DFT results

HSE06@PBE gives scheelite-type zirconium orthosilicate(0 0 1) surface (13.1 Å film) an ionization energy of 8.72 eV.
DFT (PBE) predicts that ordered Sn0.5Si0.5O2(1 1 0) surface (C222_1, orthorhombic) (10.5 Å film) has an ionization energy of 8.30 eV.
PBE0@PBE gives the (11-20) surface of Ga3PAs2 (P3m1) (7.9 Å film) an ionization energy of 5.83 eV.
r²SCAN+D3(BJ) predicts that a freestanding sheet of ordered GaTe0.5Se0.5 (R3m, rhombohedral) (1 layer) (remark: doubtful) has an ionization energy of 5.34 eV.
PBE+D3(BJ) predicts that a sheet of Al2SeS (P3m1) (2 layers) has an ionization energy of 5.80 eV.
DFT (PBE) gives a (1 1 0) slab of zinc(II) selenide (ZnSe) (10.0 Å film) an ionization energy of 5.64 eV. As measured, it has an ionisation energy of 6.82 eV ((110) face).
DFT (PBEsol) predicts that Li4NCl(11-20) surface (R-3m, rhombohedral) (5.4 Å film) has an ionization energy of 3.02 eV.
r²SCAN+rVV10 gives a freestanding sheet of orthorhombic germanium(II) sulfide (1 layer) an ionization energy of 5.26 eV. In the lab, GeS (orthorhombic layered, Pnma) shows an ionisation energy of 5.74 eV (XPS).